Simulation summary

CuZnO2 [R3m, rhombohedral], In substitutional on Zn, x_In = 14.3% by MS2 => density of states within about 0.4 eV of the Fermi energy 0.538 states/eV per atom
SrZnPF [P4/nmm, tetragonal] by DFT (PBE) => calculated band gap 0.88 eV
In5Sn [R32, rhombohedral], neutral O interstitial defect, biaxial ε∥ = +2% on (0001), 24 atoms/cell by DFT (r2SCAN) => density of states within about 0.4 eV of the Fermi energy 0.456 states/eV per atom
GaP (gallium phosphide), (110)-oriented surface, 3.8 Å thick film by rSCAN => electron affinity χ 3.74 eV [experiment: electron affinity 3.74 eV ((110) face, photoemission ionisation energy less the band gap)]
CuPt-ordered InAlP2(11-20), 8.0 Å thick film by PET-MAD-S 1.6 (machine-learned potential) => surface formation energy 0.80 J/m2
Ca2NI(11-20) [R-3m, rhombohedral], 3.8 Å thick film by DFT (PBEsol) => surface formation energy 0.44 J/m2
CdI2-type iron(II) bromide [P-3m1, trigonal] by r²SCAN+rVV10 => density of states within about 0.2 eV of the Fermi energy 0.812 states/eV per atom, mean Fermi velocity ⟨vF⟩ 1.586 10⁵ m/s, spin polarization near the Fermi level -100 %, largest single-site spin moment (m_max) 3.577 Bohr magnetons [experiment: ordered moment 4.4 μB (CdI2-type, for Fe)]
ZrCuSiAs(100) [P4/nmm, tetragonal], 9.1 Å thick film by DFT (r2SCAN) => work function 4.55 eV
MoAl2(010) [Cmmm, orthorhombic], 18.2 Å thick film by PW91 => density of states within about 0.2 eV of the Fermi energy 0.827 states/eV per atom
RbLaO2(11-20) [R-3m, rhombohedral], 7.5 Å thick film by PBE+D3(BJ) => ionization potential (IP) 3.22 eV
YIn2GaN4 [Cm, monoclinic], neutral Ga-on-Y antisite defect, 32 atoms/cell by DFT (r2SCAN) => calculated largest spacing between adjacent energy levels near the Fermi level 0.746 eV, calculated energy gap between occupied and unoccupied states 0.746 eV
FeB-type HfSi [Pnma], (001) surface, 13.0 Å film by PW91 => density of states within about 0.2 eV of the Fermi energy 0.610 states/eV per atom